First-principles data

Formula & Space group & Case & Method & Remark & Average volume per atom [Å³ per atom] & lab value \\
\hline
BaMnSb$_2$ & I4/mmm, no. 139 & +0.75% uniaxial strain along [110] & DFT (PBEsol) & - & 29 & unstrained BaMnSb2 (I4/mmm): volume 31.22 Å³/atom (diffraction) \\
V$_2$AlC MAX phase & P6$_3$/mmc, no. 194 & +1% uniaxial strain along [0001] & DFT-LDA & - & 12 & - \\
SnS & Pnma & - & SevenNet-l3i5 (machine-learned potential) & - & 25 & volume 24.54 Å³/atom (diffraction) \\
NbWS$_3$Se & P3m1, no. 156 & -1% uniaxial strain along [11-20] & GFN1-xTB (tight binding) & - & 17 & - \\
rock-salt HfN & Fm-3m & - & DFT (PBEsol) & - & 11 & volume 11.53 Å³/atom (diffraction) \\
potassium hexafluorobismuthate & P4$_2$/mcm & at 8 GPa & WC & - & 15 & KBiF6 (P-4c2) at ambient pressure: volume 17.33 Å³/atom (diffraction) \\
Ag$_2$CO$_3$ & C2/m, no. 12 & - & PBE+D3 & doubtful: it relaxed to a cell whose proportions differ from the given one's by over 8% & 13 & Ag2CO3 (P21/m): volume 12.57 Å³/atom (diffraction) \\
Ni$_2$In$_3$ & P$\bar{3}$m1, no. 164 & at 9 GPa & PET-OMat-S (machine-learned potential) & - & 17 & Ni2In3 (P-3m1) at ambient pressure: volume 17.65 Å³/atom (diffraction) \\
GeSi$_2$N$_4$ & Imma, no. 74 & -2.4% biaxial strain in the (001) plane & DFT (PBE) & - & 9 & - \\
Ga$_4$Al$_4$N$_5$P$_3$ & Pm, no. 6 & -0.75% uniaxial strain along [001] & MACE-MPA-0 (machine-learned potential) & - & 14 & - \\
WTaGeSi$_3$ & Cm, no. 8 & - & DFT (PBEsol) & - & 14 & - \\
InAgO & P4$_2$22, no. 93 & - & MACE-MPA-0 (machine-learned potential) & - & 21 & - \\
LuLaIr$_6$B$_4$ & P6/mmm, no. 191 & -3% uniaxial strain along [0001] & PET-OMat-S (machine-learned potential) & - & 14 & - \\
ZnHgI4 & P-4m2 & - & PBE+D3(BJ) & - & 38 & - \\
ε-TaN & P$\bar{6}$2m, no. 189 & - & DFT (PBEsol) & - & 11 & volume 11.34 Å³/atom (diffraction) \\
PbSi$_5$Ge$_6$ & C2, no. 5 & - & GFN1-xTB (tight binding) & - & 24 & - \\